DFT results

- CGe3Pb4 in P-4m2, tetragonal, +3% equibiaxial strain in (001): HSE06 electronic density of states near the Fermi level (within about 0.2 eV) 0.240 states/eV per atom, total energy per atom referenced to zero strain 11.16 meV atom⁻¹, direction-averaged in-plane stress σip (positive for tension) 1.931 GPa
- Co2FeSi in Fm-3m, cubic: PBEsol electronic density of states near the Fermi level (within about 0.2 eV) 1.181 states/eV per atom, mean carrier speed at the Fermi energy 2.147 10⁵ m/s, spin polarization near EF -68.76 %, highest spin magnetic moment among all atomic sites 2.723 Bohr magnetons [experiment: ordered moment 2.6 μB (L2_1 full Heusler, for Fe, 300 K, XMCD at L2)]
- BaNiSn3 in I4mm, tetragonal: HSE06 (remark: without LO-TO splitting) highest-frequency Γ mode without LO–TO splitting 189 1/cm
- HfPt4Se9Te in P3m1, +2.4% biaxial strain in the (0001) plane, other dimensions held: HSE06+D3(BJ) electronic density of states near the Fermi level (within about 0.4 eV) 0.175 states/eV per atom, total energy per atom referenced to zero strain 16.79 meV atom⁻¹, direction-averaged in-plane stress σip (positive for tension) 5.327 GPa
- Hf2N6Ti3Zr in C2/m, monoclinic, under 3 GPa: r²SCAN+rVV10 electronic density of states near the Fermi level (within about 0.4 eV) 0.375 states/eV per atom
- ordered Ta0.25Nb0.75Ru in Imm2, orthorhombic: PBEsol polycrystalline longitudinal sound velocity 5.325 km/s, aggregate shear-wave velocity VS 2.133 km/s, elastic Debye temperature θD 288.6 K
- Au2PdZn2 in R-3m, rhombohedral: PBEsol lowest zone-centre optic mode frequency (negative when imaginary) 96.83 1/cm
- PRu2Zn in P4/mmm, tetragonal: rev-vdW-DF2 mean atomic volume 13.0 Å^3/atom
- Nb2Ag in I4/mcm: PBEsol incompressibility 174 GPa
- NaSr2InI2Br4 in P1, at 0.5 GPa: r2SCAN mean atomic volume 38.4 Å^3/atom
- Mo2SSe2Te in Pm, +2% biaxial strain in the (001) plane: HSE06+D3 calculated energy band gap 1.14 eV
- BeO2Rb2 in I4/mmm, tetragonal: r2SCAN direction-averaged hole mass mh (harmonic mean) 2.309 m_e